Simulation summary

According to r2SCAN, ZnS (space group P6₃mc, #186) (under an applied pressure of 5 GPa) has a frequency of the lowest Γ-point optical mode (negative values denote imaginary frequencies) of 20.09 cm⁻¹, a one-third of the trace of the high-frequency dielectric tensor of 5.445, a static refractive index n(0) averaged over directions of 2.333 and a birefringence Δn (ne − no) of 0.003. Experiment gives ZnS (F-43m) at ambient pressure a refractive index of 2.364 (at 600 nm, minimum deviation in a prism). Experiment gives ZnS (phase not stated) at ambient pressure an electronic permittivity of 5.13 (square of refractive index). Experiment gives ZnS (wurtzite, P63mc) at ambient pressure a size of the birefringence of 0.004 (single crystal, at 1400 nm).
According to PBEsol, Cu₃N (space group P6₃22, #182) has a frequency of the lowest Γ-point optical mode (negative values denote imaginary frequencies) of -47.74 cm⁻¹.